Simulation summary

[MACE-MPA-0 (machine-learned potential)] KNa2POS3 (Cm), +3% biaxial strain in the (001) plane: E(ε) − E(0) = 1.955 meV per atom, mean biaxial stress (tension positive) = -0.224 GPa
[DSH] NiAs-type MgTe (P63/mmc, #194), under +1.5% shear between [1-100] and [11-20]: calculated E_gap = 1.68 eV [experiment: unstrained MgTe (F-43m): band gap = 3.5 eV (quoted in the Experimental column of Table 1)]
[DFT (LDA)] RuCuAl6 (Fm-3m): vL (polycrystal) = 5.960 km s⁻¹, transverse elastic wave velocity in the polycrystal = 2.415 km s⁻¹, Debye temperature ΘD from the average sound velocity = 338.8 K
[DFT (PBEsol)] Ta3MoGa2C2 (P3m1, #156) (remark: without LO-TO splitting): highest optical phonon frequency at Γ = 687 cm-1